Simulation summary

DFT-PBE run on LiScNiSi (#216) finished: formation energy = -0.6 eV/atom
DFT-r2SCAN run on Sr2RuTaO6 (#12) finished: formation energy = -2.8 eV/atom
r2SCAN+U run on KCrCl3 (Pbam) finished: formation energy = -1.7 eV/atom; vs experiment: KCrCl3 (phase not stated): formation enthalpy = -203.7 kcal/mol
DFT-PBE run on LaMnC (#131) finished: computed band gap = 0.0 eV
DFT-r2SCAN run on LiMn2N3 (#151) finished: net magnetic moment = 0.0 μB/atom
DFT-r2SCAN run on MoAl5 (#182) finished: net magnetic moment = 0.0 μB/atom
r2SCAN+rVV10 run on K2BeSnTe4 (#121) finished: volume = 32 Å³/atom
vdW-DF-cx run on KCaBiI6 (#149) finished: formation energy = -1.0 eV/atom
r2SCAN+rVV10 run on CsPbSb (#44) finished: bulk modulus = 14 GPa, shear modulus = 9 GPa, Young's modulus = 21 GPa
DFT-PBE run on NpRh2Al2 (#139) finished: volume = 18 Å³/atom
DFT-PBE run on caustic soda (#87) finished: net magnetic moment = 0.0 μB/atom
r2SCAN+rVV10 run on cubic rubidium tantalate finished: volume = 13 Å³/atom; vs experiment: RbTaO3 (C2/m): volume = 16.53 Å³/atom (diffraction)
DFT-PBEsol run on Ag3Au5S4 (#10) finished: net magnetic moment = 0.0 μB/atom
DFT-r2SCAN run on cubic potassium hexabromopalladate finished: density = 4.00 g/cm³, energy above competing phases = -57 meV/atom, cohesive energy = 2.65 eV/atom
DFT-PBE run on Ta4B3C2 (#63) finished: shear modulus = 209.9 GPa, Young's modulus = 513 GPa
DFT-r2SCAN run on Nd2ZnGa (P4/mmm) finished: shear modulus = 29 GPa, Young's modulus = 74 GPa